Calculated properties

trigonal ordered Ge0.875Si0.125 (#156) by PBEsol -> formation energy 0.0 eV atom⁻¹
monoclinic ordered TiGe0.25Si1.75 (#5), under uniaxial strain of +3% in the [001] direction by PBEsol -> largest Si–ligand distance in the first coordination shell 3.258 Å, average strain perpendicular to the loading direction -0.408 %
InGaAsSb (Pmm2), -2.4% biaxial strain in the (001) plane by PBE -> largest Ga–ligand distance in the first coordination shell 2.656 Å, strain component in the direction normal to (001) 2.222 %
orthorhombic Al1 Ga2 N3 (#44), (001)-plane biaxial strain: +0.5% by PET-OMat-S (machine-learned potential) -> strain energy 0.479 meV/atom, avg. in-plane stress (+ = tension) 1.335 GPa
hexagonal Al9 Ca1 Ni1 (#194) by PBE -> atomic volume 18 Å³/atom [measured: volume 18.07 Å³/atom (diffraction)]
orthorhombic Hf1 O6 Si2 (#21) by PBEsol -> atomic volume 17 Å³/atom
tetragonal lithium tantalate (LiTaO3) (#127) by SevenNet-l3i5+D3(BJ) (machine-learned potential) -> atomic volume 11 Å³/atom [measured: LiTaO3 (R3c): volume 10.57 Å³/atom (293 K, diffraction)]
hexagonal ordered W0.5Mo0.5Te2 (#187), at 3 GPa by r2SCAN+rVV10 -> lowest Γ-point phonon frequency excluding acoustic modes (imaginary reported as negative) 31.38 cm^-1
hexagonal ordered W0.25Mo0.75N (#187) by MACE-MPA-0 (machine-learned potential) -> bulk elastic modulus 439 GPa
monoclinic Bi1 Ga1 In2 Sb2 (#8) by PBE (remark: doubtful) -> isotropic shear modulus μ (Hill approximation) 19.24 GPa, isotropic Young's modulus in the Voigt–Reuss–Hill (VRH) scheme 49.06 GPa, Poisson's ratio (Voigt–Reuss–Hill average) 0.275, v_L (polycrystal) 3.247 km/s, polycrystalline transverse sound velocity 1.809 km/s, elastic Debye temperature θ_D 182.7 K
monoclinic V2 W3 (#12), under uniaxial strain of +3.6% in the [001] direction by PBE -> DOS near E_F (about ±0.2 eV) 0.589 states/eV per atom
trigonal silver aluminate (AgAlO2) (#156) by LDA -> formation energy -1.8 eV atom⁻¹
orthorhombic Au1 Li3 Se2 (#67) by PBEsol -> formation energy -0.7 eV atom⁻¹
rhombohedral antimony (#166), (11-20)-plane biaxial strain: +0.75% by PBE -> atomic volume 32 Å³/atom [measured: unstrained Sb (R-3m): volume 29.99 Å³/atom (78 K, diffraction)]
trigonal Au1 In1 Sb2 (#156) by TPSS (remark: doubtful: it includes the strain energy of another functional's geometry) -> formation energy 0.1 eV atom⁻¹
Pb2HfTiO6 (Amm2) by HSE06 (remark: doubtful: the step to a band edge, which was taken from another method's bands, may not hold here) -> calculated energy band gap 3.6 eV